Calculated properties

Within SCAN, GeGa2Se2Te2 [I-4m2] is found to have a mean density of states in a window of roughly ±0.2 eV centred on E_F of 0.371 states/eV per atom.
WHfS3Te [P3m1] was studied in r²SCAN+D3(BJ), where its unit-cell parameter a equals 3.486 Å, its cell parameter along the c axis equals 12.42 Å, its ρ equals 7.443 g/cm3, its mean distance to the closest neighbouring atom equals 2.527 Å, its minimum distance from Te to its nearest neighbors equals 2.858 Å and its longest Te–neighbour distance in the first coordination sphere equals 2.858 Å.
Within PET-MAD-S 1.6 (machine-learned potential), Hf2ZrTiO8 [Pm] (-2.4% biaxial strain in the (001) plane) is found to have a strain-induced change in total energy of 10.72 meV/atom and an average in-plane stress (tensile positive) of -6.674 GPa.
LuHf2Zr [Pmm2] was studied in PET-OMat-S (machine-learned potential) (remark: without LO-TO splitting), where its top zone-centre optical mode equals 153 cm⁻¹.
Within PET-OMAD-S+D3(BJ) (machine-learned potential), HfSi3C4 [R3m] (remark: doubtful: the cell is unstable against strain in DFT) is found to have a second-order elastic constant C11 of 364.2 GPa, a second-order elastic constant C12 of 122.4 GPa, a second-order elastic constant C13 of 80.74 GPa, a second-order elastic constant C33 of 435.9 GPa and a second-order elastic constant C44 of -64.41 GPa.
Within PBE+D3(BJ), Ta4SnSe10 [R3m] (-1.2% (0001) biaxial strain) (remark: doubtful) is found to have a mean density of states in a window of roughly ±0.4 eV centred on E_F of 0.632 states/eV per atom.
Ga2Al3PSb4 [R3m] (+1% (0001) biaxial strain) was studied in r2SCAN, where its cell volume per atom equals 27.7 Å³/atom.
wurtzite CdSe (+1.6% (11-20) biaxial strain) was studied in PBEsol (remark: without LO-TO splitting), where its top zone-centre optical mode equals 179 cm⁻¹.
Within r2SCAN, PbSnTe2 [P4/mmm] (uniaxially strained by +1.6% along [001]) is found to have an avg. transverse strain ε_T of -0.075 %.
Within PBEsol, a sheet of Sn2SSe is found to have a calculated min. direct gap of 1.062 eV.
trigonal Te [P3121] was studied in PET-OMAD-S (machine-learned potential) (remark: without LO-TO splitting), where its top zone-centre optical mode equals 129 cm⁻¹. As measured, Te (P3121) has a highest zone-centre phonon of 144 cm⁻¹ (crystalline tellurium (helical chains), Raman spectroscopy).
TiSiO4 [Cmmm] was studied in PBE, where its unit-cell parameter a equals 6.294 Å, its b-axis lattice constant equals 6.360 Å, its cell parameter along the c axis equals 2.802 Å, its ρ equals 4.143 g/cm3, its mean distance to the closest neighbouring atom equals 1.840 Å and its minimum distance from Ti to its nearest neighbors equals 1.924 Å.
Within PBEsol, GeSiC2 [P3m1] is found to have a wavenumber of the lowest-lying optical phonon at the Brillouin zone centre (negative if imaginary) of 131.2 cm⁻¹.
Ca2TiMnO6 [Fm-3m] was studied in PBE+U (remark: not the ground state), where its magnetic moment per atom equals 0.30 μB/atom.
CaSe [Fm-3m] (on the lattice of CaS) was studied in PBEsol, where its calculated VBM–CBM gap equals 1.63 eV. Measurements on unstrained CaSe (NaCl structure, Fm-3m) find a band gap of 3.85 eV (2 K, indirect, X-Gamma).
Cd4N [Pm-3m] was studied in PBEsol, where its DOS at the Fermi level equals 0.472 states/eV per atom.